DFT results

When NbN in P63mc is calculated with r2SCAN, the volume is 13.0 Å³/atom. Experimentally, NbN (Fm-3m) has a volume of 10.50 Å³/atom (diffraction). We ran rev-vdW-DF2 on Ge4SSe2Te in Pm and found that its shortest distance from S to its first shell of neighbours is 2.434 Å and its longest distance from S to its first shell of neighbours is 2.524 Å. When rutile NiF2 in P42/mnm (-1.6% biaxial strain in the (001) plane) is calculated with r2SCAN, the lattice constant a is 4.570 Å, the lattice constant c is 3.106 Å, the density is 4.950 g/cm³, the mean distance to the nearest neighbour is 1.964 Å, the shortest distance from Ni to its first shell of neighbours is 1.964 Å and the longest distance from Ni to its first shell of neighbours is 2.004 Å. As measured, unstrained NiF2 (P42/mnm) has a density of 4.72 g/cm³ (pycnometry in benzene). As measured, unstrained NiF2 (tetragonal, P42/mnm) has a = 4.651, c = 3.084 Å. When MnFeTe₂ in P3̄m1, trigonal (under biaxial strain of -1% in the (0001) plane) is calculated with PBEsol, the net moment is 1.17 μB/atom.